Calculated properties

When Ge2STe (Pm) (+1.6% biaxial strain in the (001) plane, other dimensions held) is calculated with PET-OMat-S (machine-learned potential), the softest optical mode frequency at q = 0 (negative if unstable) is 74.18 cm⁻¹.

As measured, In2O3 (cubic bixbyite, Ia-3) has a band gap of 2.9 eV. We ran HSE06@PBE on In2O3 (R3m) and found that its calculated band gap is 1.97 eV.

When NaMnSn3O8 (Cm) is calculated with r2SCAN meta-GGA, the maximum atom-resolved spin moment is 3.770 Bohr magnetons.

When TaTi2C3 (Immm) (+4.5% shear strain between [001] and [100]) is calculated with DFT (PBE), the average distance from each atom to its closest neighbor is 2.131 Å, the minimum distance from Ti to its nearest neighbors is 2.117 Å and the longest Ti–neighbour distance in the first coordination sphere is 2.249 Å.

We ran DFT (PBEsol) on a two-dimensional structure of GeBi₂S₄ (remark: doubtful) and found that its work function φ is 6.36 eV.

When Sr3HfTi2O9 (P4/mmm) (+1.6% biaxial strain in the (110) plane) is calculated with HSE06 hybrid DFT, the calculated lowest direct band-gap energy E_dir is 3.511 eV.

As measured, unstrained Sb2S3 (orthorhombic, Pnma) has a band gap of 1.7 eV (300 K). We ran PBE0@PBE on Sb2S3 (C2/m) (+1.5% biaxial strain in the (001) plane) and found that its calculated band gap is 1.85 eV.

When Cd₄SSeTe₂ (Pm) is calculated with DFT (PBEsol), the minimum distance from Te to its nearest neighbors is 2.758 Å and the longest Te–neighbour distance in the first coordination sphere is 2.815 Å.

When In₂Sn₂Au (C222) is calculated with r2SCAN+D3(BJ), the D(E) averaged from about 0.2 eV below to about 0.2 eV above E_F is 0.342 states/eV per atom.

When a two-dimensional structure of HfNI (biaxially strained in plane by +1%) is calculated with DFT (PBEsol), the ionisation energy is 5.15 eV.

We ran DFT (PBE) on B₅N₂P₃ (Imm2) (+3% equibiaxial strain in (010), other strain components zero) and found that its average distance from each atom to its closest neighbor is 1.751 Å, its minimum distance from B to its nearest neighbors is 1.604 Å and its longest B–neighbour distance in the first coordination sphere is 1.967 Å.

We ran DFT (PBEsol) on TiHfLaKO₆ (F4̄3m) (P = 4 GPa) and found that its electron effective mass m* is 0.58 m_0.

When half-Heusler HfNiSn (F-43m) is calculated with DFT (PBE), the softest optical mode frequency at q = 0 (negative if unstable) is 165.0 cm⁻¹.

We ran DFT (PBE) on FeCo3 (Pmm2) (-1% biaxial strain in the (010) plane) and found that its calculated band gap is 0.00 eV.

We ran DFT (PBE) on Fe₃CoB₄ (Pm) (-3.6% isotropic strain within the (010) plane) and found that its total magnetic moment per atom is 0.38 μB per atom.

We ran DFT (PBEsol) on Al₂InSb₂As (Imm2) and found that its cell volume per atom is 28.7 Å³/atom.

When CdCa₂H₆ (I4/mmm) is calculated with r2SCAN meta-GGA, the calculated band gap is 0.34 eV.

We ran DFT (PBEsol) on Fe₂Si₅ (P4/mmm) (+3% isotropic strain within the (001) plane) and found that its D(E) averaged from about 0.4 eV below to about 0.4 eV above E_F is 0.483 states/eV per atom.

When CdHgPtGd (F4̄3m) is calculated with PET-OMat-S (machine-learned potential), the ΔE_f is -0.56 eV per atom.

When Sc2CS (P3m1) is calculated with PET-OMat-S (machine-learned potential), the B_0 is 80 GPa.

When 3R-RhCuO₂ ([11̄00] axis strained by +1.6%, remaining dimensions unchanged) is calculated with GLLB-SC (remark: doubtful), the electron effective mass m* is 0.58 m_0.

When BaSrHf2O6 (P4/mmm) (+1.6% biaxial strain in the (110) plane) is calculated with MS2, the electron effective mass m* is 0.48 m_0.

We ran DFT (PBEsol) on double perovskite Cs2AgSbCl6 (Fm-3m) and found that its average ε_∞ is 4.465, its n_avg (long-wavelength limit, mean over directions) is 2.113 and its birefringence (n_e − n_o) is 0.000.

We ran PET-OMAD-S (machine-learned potential) on InGaN2 (P3m1) (+0.5% uniaxial strain along [0001]) and found that its E(ε) − E(0) is 0.265 meV per atom and its applied uniaxial stress (σ > 0 for tension) is 1.278 GPa.